Simulation summary

Compound; Symmetry; Case; Functional; Remark; Result; lab value
ordered Sn0.5Ge0.5Te; P4/mmm; -; PET-OMAD-S (machine-learned potential); -; "shear modulus (Hill average) 25.52 GPa; Young's modulus (Hill average) 65.02 GPa; elastic constant C11 81.34 GPa; elastic constant C12 57.70 GPa; elastic constant C13 4.73 GPa; elastic constant C33 134.7 GPa"; -
ordered In0.25Ga0.5Sc0.25N; P3m1; -; DFT-PBEsol; without LO-TO splitting; top optical phonon 678 cm-1; -
L12 LaSn3; Pm-3m; -; DFT-PBE; -; "Poisson's ratio (Hill average) 0.300; longitudinal speed of sound in a polycrystal 3.370 km/s; transverse speed of sound in a polycrystal 1.803 km/s; elastic Debye temperature 196.1 K"; Debye temperature 205 K (calorimetric, experimental value quoted from Bucher et al.)
Hf5Ga3 intermetallic; P63/mcm; +1.2% (0001) biaxial strain; DFT-r2SCAN; -; strain normal to the (0001) plane -0.697 %; -